DFT results

Boltzmann equation in PET-MAD, on a structure that the potential relaxed and DFT didn't run on Ga2In2Tl2Te9 (P-4, #81), temperature: 300 finished: mean frequency-normalised phonon linewidth at 300 K from MLIP-based Boltzmann transport = 8.48 %
r²SCAN+U run on CaNaPO4 (Cmcm, #63) finished: formation enthalpy = -2.95 eV/atom [lab value: CaNaPO4 (beta, orthorhombic low-temperature phase, Pna21): formation enthalpy -2018 kJ/mol (powder, 298.15 K, acid-solution calorimetry in 5 N HCl)]
r²SCAN+rVV10 run on Al2SrGe2As2 (R-3m, #166), temperature: 300 finished: lattice thermal conductivity along the most conductive direction at 300 K (BTE, r2SCAN) = 16.60 W m-1 K-1, isotropic average of the lattice thermal conductivity tensor at 300 K without isotopic disorder (phonon Boltzmann equation, r2SCAN meta-GGA) = 15.19 W m-1 K-1, τ_4ph⁻¹/τ_tot⁻¹ for heat-carrying modes (r2SCAN-BTE, T = 300 K) = 7.0 %, phonon mean free path at 50% cumulative lattice thermal conductivity at 300 K (BTE, r2SCAN) = 55.0 nm, r2SCAN phonon thermal conductivity in the a direction at 300 K from Boltzmann transport theory = 16.60 W m-1 K-1, b-axis κl at T = 300 K obtained by solving the BTE with the r²SCAN functional = 16.60 W m-1 K-1
HSE06 run on CrCo3O6 (R3, #146), temperature: 300 finished: fractional four-phonon scattering rate Γ4/Γ_tot of heat-carrying phonons at 300 K from the HSE06 Boltzmann transport equation (BTE) = 1.1 %, phonon mean free path at 50% cumulative lattice thermal conductivity at 300 K (BTE, HSE06) = 137.5 nm